Sr₃CaAu in Pm3̄m, no. 221 | GGA-PBEsol (remark: without LO-TO splitting) | highest Γ-point phonon frequency: 149 cm⁻¹
Cs₃SO₄H in P4̄3m, no. 215, on the lattice of Cs3SO4F | SevenNet-0 (machine-learned potential) (remark: without LO-TO splitting) | highest Γ-point phonon frequency: 971 cm⁻¹
RbCa₂Cl₅ in Immm, no. 71, +1.2% shear strain between [010] and [100] | DFT-LDA (remark: without LO-TO splitting) | highest Γ-point phonon frequency: 283 cm⁻¹
Mg2GeO4 in Fd-3m, at 3 GPa | rigid-ion Morse (force field) (remark: without LO-TO splitting) | highest Γ-point phonon frequency: 896 cm⁻¹ [lab value: Mg2GeO4 (Fd-3m) at ambient pressure: highest zone-centre phonon 777 cm⁻¹ (powder, Raman)]
Mg₃CdZn₂O₆ in P3m1, no. 156 | r²SCAN (remark: without LO-TO splitting) | highest Γ-point phonon frequency: 650 cm⁻¹
RbKCu2Se2 in P-3m1 | optPBE-vdW (remark: without LO-TO splitting) | highest Γ-point phonon frequency: 167 cm⁻¹
Ca4Fe in Pm-3m, on the lattice of Ca4Pt | GGA-PBEsol (remark: without LO-TO splitting) | highest Γ-point phonon frequency: 207 cm⁻¹
YSbO₄ in Cmmm, no. 65 | PET-OMAD-S (machine-learned potential) (remark: without LO-TO splitting) | highest Γ-point phonon frequency: 725 cm⁻¹
GaAsO₄ in I4̄, no. 82 | PET-OMat-S (machine-learned potential) (remark: without LO-TO splitting) | highest Γ-point phonon frequency: 859 cm⁻¹
YCuGa₅ in P4/mmm, no. 123 | HSE (remark: without LO-TO splitting) | highest Γ-point phonon frequency: 221 cm⁻¹
Li2BiSbSe4 in P2/m | r2SCAN+D3(BJ) (remark: without LO-TO splitting) | highest Γ-point phonon frequency: 245 cm⁻¹
ordered PtSe₀.₅S₀.₅ in Fmmm, no. 69, -2.25% uniaxial strain along [100], other dimensions held | r²SCAN (remark: without LO-TO splitting) | highest Γ-point phonon frequency: 408 cm⁻¹
Ra2LaSbO6 in R-3 | r²SCAN (remark: doubtful; without LO-TO splitting) | highest Γ-point phonon frequency: 721 cm⁻¹
BaYO₂Cl in P4mm, no. 99 | PET-MAD-S 1.6+D3(BJ) (machine-learned potential) (remark: without LO-TO splitting) | highest Γ-point phonon frequency: 439 cm⁻¹
CsBaF₃ in R3c, no. 161 | PBE0+SOC (remark: without LO-TO splitting) | highest Γ-point phonon frequency: 369 cm⁻¹
LiLu₂O₃H in Immm, no. 71 | r²SCAN (remark: without LO-TO splitting) | highest Γ-point phonon frequency: 1746 cm⁻¹